First-principles data

formula & space group & system & theory & remark & result & observed \\
\hline
CuYBaTe₃ & Cmcm & neutral V_Te center, Te-rich regime & r²SCAN & - & formation enthalpy 3.3 eV & - \\
hcp iron & P6₃/mmc & - & r²SCAN & - & calculated band gap Eg 0.0 eV & Fe (Im-3m): band gap 0 eV (a metal, no gap) \\
Hf3Co2Si3 & Cmcm & - & r²SCAN & the magnetic order is undecided & net spin moment 0.2 Bohr magnetons per atom & - \\
Bi₂AgTe₄ & C2/m & (001) facet & RPBE & relaxed again to a volume 10% larger than its try's & ΔE_CO* (RPBE) -0.02 eV & - \\
TiPd3 & I4/mmm & - & r²SCAN & - & formation energy -0.6 eV/atom & TiPd3 (P63/mmc): formation enthalpy -260 kJ/mol \\
AlGeP & P3m1 & - & HSE & - & calculated min. direct gap 1.78 eV & - \\
Nb₃Hg₂AgO₁₀ & P3m1 & - & HSEsol & - & calculated band gap Eg 1.6 eV & - \\
Pt₃Ni₂Ti₄ & Cmmm & - & r²SCAN & - & compression modulus 204 GPa & - \\
PdTeSe & P3m1 & - & r2SCAN+rVV10 & - & crystal density 7.88 g cm⁻³; energy above the convex hull of competing phases -4 meV per atom; E_coh per atom 3.56 eV/atom; density of states at the Fermi energy 0.43 per eV per atom & - \\
Ba₂IF₃ & P4/nmm & - & r²SCAN & - & formation energy -3.7 eV/atom & - \\
ZrHf₂N₂ & R3̄m & neutral V_N center & r²SCAN & - & M_tot(with vacancy) − M_tot(pristine) 0.00 μB & - \\
AlSr₃O₄F & I4/mcm & - & PBEsol, at the ground state's structure & - & predicted Ce³⁺ 5d level position below the host CBM 0.75 eV & - \\
Li3InN2 & Ia-3 & (111) surface & r²SCAN & - & E_surf 0.9 J m-2 & - \\
Ni2Ga2Ge & P63/mmc & - & r²SCAN & - & calculated band gap Eg 0.0 eV & - \\
Ca5In2Sb6 & Pbam & - & r2SCAN+rVV10 & - & net spin moment 0.0 Bohr magnetons per atom & - \\
Zr4Si4As2SeS & Amm2 & - & r²SCAN & - & crystal density 5.70 g cm⁻³; energy above the convex hull of competing phases 147 meV per atom; E_coh per atom 5.33 eV/atom; density of states at the Fermi energy 0.29 per eV per atom & - \\